Q: What does DFT-r2SCAN give for NiRh2Te2 in Ibam?
A: The density ρ is 9.93 g/cm^3, the formation energy ΔE$_{cp}$ relative to the most competing phases is 32 meV/atom, the cohesive energy E$_{c}$ is 4.30 eV/atom and the total density of states (TDOS) at E$_{F}$ is 0.34 per eV per atom.

Task: estimate the r2SCAN+rVV10 result for SrGa$_{4}$Se$_{7}$ in Pc.
Answer: cell volume per atom 26 Å3/atom

Q: What does DFT-r2SCAN give for platinum digermanide (110) in Fm-3m?
A: The surface formation energy is 0.8 J m-2.

Task: estimate the r2SCAN+rVV10 result for BaNd2S4 in I-42d.
Answer: density ρ 5.38 g/cm^3 and formation energy ΔE$_{cp}$ relative to the most competing phases 33 meV/atom
When BaNd2S4 (CaFe2O4 type, Pnma) is measured, the density is 4.83 g/cm³ (X-ray density).

Task: estimate the r2SCAN+rVV10 result for β-gallium oxyhydroxide.
Answer: calculated band gap E$_{g}$ 4.2 eV
In the lab, GaO(OH) (α, Pnma) shows an optical gap of 5.27 eV (direct allowed transition, sol-gel dip-coated film on quartz, UV-VIS absorption).

Task: estimate the DFT-r2SCAN result for Co$_{3}$Al$_{2}$B$_{2}$ in Cmmm.
Answer: maximum atomic magnetic moment μ$_{max}$ 0.84 μB, saturation magnetic polarisation J$_{s}$ 0.39 T, modulus of the electron spin polarization P(E$_{F}$) 5 % and energy by which FM order is favored over the best competing order 22 meV per magnetic atom

Task: estimate the DFT-r2SCAN result for GdThAs$_{2}$ in R-3m.
Answer: density ρ 8.50 g/cm^3, formation energy ΔE$_{cp}$ relative to the most competing phases 2 meV/atom, cohesive energy E$_{c}$ 5.61 eV/atom and total density of states (TDOS) at E$_{F}$ 0.39 per eV per atom

Q: What does DFT-r2SCAN give for Sc$_{4}$N$_{3}$ in R-3m?
A: The ρ(300 K) for 8 nm × 8 nm wire (r2SCAN, SOC-corrected where applicable) is 34.8 μΩ·cm, the Drude relaxation time at 300 K (r2SCAN, with any spin-orbit correction) is 25.7 fs, the electron-phonon resistivity at 77 K in the Ziman approximation is 0.90 μΩ·cm, the ω$_{p}$ (r2SCAN + SOC correction, if any) is 2.87 eV, the temperature coefficient of the phonon-limited resistivity at 300 K (r2SCAN, with any spin-orbit correction) is 0.491 % per K and the ρ$_{max}$/ρ$_{min}$ over directions (r2SCAN, SOC-corrected where applicable) is 6.18.

Task: estimate the the Boltzmann equation for a metal (r2SCAN, scaled by Ziman's formula, with PBEsol's spin-orbit correction) result for Ta$_{5}$Re$_{3}$ in Im-3m (spin-orbit: if heavy).
Answer: electrical resistivity due to phonon scattering at 77 K in the Ziman approximation, using r2SCAN with any correction for spin-orbit interaction 1.06 μΩ·cm

Q: What does DFT-r2SCAN give for Y$_{2}$Ni$_{4}$ZnSi$_{3}$ in P-4m2?
A: The total magnetic moment per atom is 0.0 μB per atom.

Q: What does DFT-r2SCAN give for Ba$_{3}$Lu$_{4}$O$_{9}$ (11-26) in R3?
A: The surface formation energy is 1.2 J m-2.

Task: estimate the DFT-r2SCAN result for Hf$_{8}$C$_{3}$N$_{2}$ in R-3m.
Answer: ΔE$_{f}$ -1.2 eV/atom

Q: What does DFT-r2SCAN give for NbNi2B2 in I4/mmm (remark: the magnetic order is undecided)?
A: The maximum atomic magnetic moment μ$_{max}$ is 0.16 μB, the saturation magnetic polarisation J$_{s}$ is 0.00 T, the modulus of the electron spin polarization P(E$_{F}$) is 0.00 % and the energy by which FM order is favored over the best competing order is -3 meV per magnetic atom.

Task: estimate the HSE06+D3 result for potassium metaarsenate in P2$_{1}$2$_{1}$2$_{1}$.
Answer: cell volume per atom 17 Å3/atom
In experiments on KAsO3 (P21/c), the volume is 17.39 Å³/atom (300 K, diffraction).

Task: estimate the DFT-r2SCAN result for dicalcium manganate in I4/mmm.
Answer: maximum atomic magnetic moment μ$_{max}$ 2.36 μB, saturation magnetic polarisation J$_{s}$ 0.00 T and energy by which FM order is favored over the best competing order -87 meV per magnetic atom
When it is measured, the ordered moment is 2 μB (tetragonal, for Mn, 4.2 K).

Task: estimate the DFT-r2SCAN result for YThCo4B4 in P4/mmm.
Answer: total magnetic moment per atom 0.0 μB per atom

Q: What does DFT-r2SCAN give for Ho$_{2}$Sc$_{3}$Se$_{6}$ in C2/m?
A: The resistivity ρ at 300 K is 34 μΩ·cm.

Task: estimate the r2SCAN+rVV10 result for Mg$_{2}$HgS$_{3}$ in Fdd2.
Answer: ΔE$_{f}$ -1.2 eV/atom

Q: What does DD-r2SCANH give for akimotoite (magnesium metasilicate)?
A: The calculated band gap E$_{g}$ is 10.3 eV.
As measured, MgSiO3 (enstatite, Pbca) has a band gap of 8.8 eV (300 K, normal-incidence specular reflectance).

Task: estimate the r2SCAN+rVV10 result for indium sulfide (101) in I4$_{1}$md.
Answer: surface formation energy 0.5 J m-2

Task: estimate the r2SCAN+rVV10 result for SrAg$_{2}$GeTe$_{4}$ in I222.
Answer: total magnetic moment per atom 0.0 μB per atom

Q: What does r2SCAN+rVV10 give for Ba$_{4}$SnS$_{5}$ in I4/m?
A: The total magnetic moment per atom is 0.0 μB per atom.

Q: What does DFT-r2SCAN give for alpha′-FeCo?
A: The shear modulus is 118 GPa and the modulus of elasticity in tension is 297 GPa.

Q: What does DFT-r2SCAN give for Ti4MoC5 in R-3m?
A: The density ρ is 5.68 g/cm^3, the formation energy ΔE$_{cp}$ relative to the most competing phases is 48 meV/atom, the cohesive energy E$_{c}$ is 7.04 eV/atom and the total density of states (TDOS) at E$_{F}$ is 0.21 per eV per atom.